First-principles data

[MACE-MPA-0 (machine-learned potential)] TiTaAl₂ (Pmmm), (1 1 0) face, d_slab = 6.9 Å: γ_surf = 1.73 J/m²
[GGA-PBE] AlB₃N₃P (Cm), (0 1 0) face, d_slab = 7.0 Å (remark: doubtful: it includes the strain energy of another functional's geometry): γ_surf = 0.97 J/m²
[GGA-PBEsol] HfSiO₄ (I4₁md): ρ_calc = 7.395 g/cc, avg. NN distance rNN = 1.808 Å, a-axis length = 6.381 Å, lattice parameter c = 5.968 Å, mean bond length at the Si site for 6-fold coordination = 1.843 Å, mean bond length at the Hf site for 6-fold coordination = 2.050 Å; vs experiment: HfSiO4 (tetragonal, I41/amd): density 7 g/cm³ (298 K)
[r²SCAN] ZrTaC₂ (R-3m): density of states N(E) averaged over approximately EF ± 0.4 eV = 0.261 states/eV per atom
[GGA-PBE] cubic perovskite CsSrF₃: bulk elastic modulus = 39 GPa
[GGA-PBEsol] rock-salt ScP (Fm-3m), (1 1 0) face, d_slab = 11.3 Å: density of states N(E) averaged over approximately EF ± 0.2 eV = 0.243 states/eV per atom
[GGA-PBEsol] Ag3Cu3Sn2 (Pm), Cd substituting for Ag (site 1 of 3), 16.7% Cd: a-axis length = 4.928 Å, lattice constant b = 4.398 Å, lattice parameter c = 6.087 Å, average bond length at the dopant site (12 nearest neighbors) = 2.955 Å, change in average atomic volume = 2.314 %
[PBE+D3(BJ)] HfSTe (P6₃mc), isolated sheet, 1 monolayer: heat of formation = -0.99 eV per atom
[r²SCAN] monoclinic NaOH: shortest nearest-neighbor distance = 0.965 Å
[PBE+D3(BJ)] ordered Hf₀.₅Zr₀.₅SeTe (Pm): heat of formation = -1.10 eV per atom
[HSE06@PBE] gamma-GaSe (R3m), sheet, 1 layer: computed Eg^dir = 2.937 eV; vs experiment: GaSe (R3m): band gap 3.0 eV (film, doped, 2 layers, 77 K, Scanning tunnelling spectroscopy)
[PET-OMat-S (machine-learned potential)] Ni₂GaAs (Pmn2₁): heat of formation = -0.32 eV per atom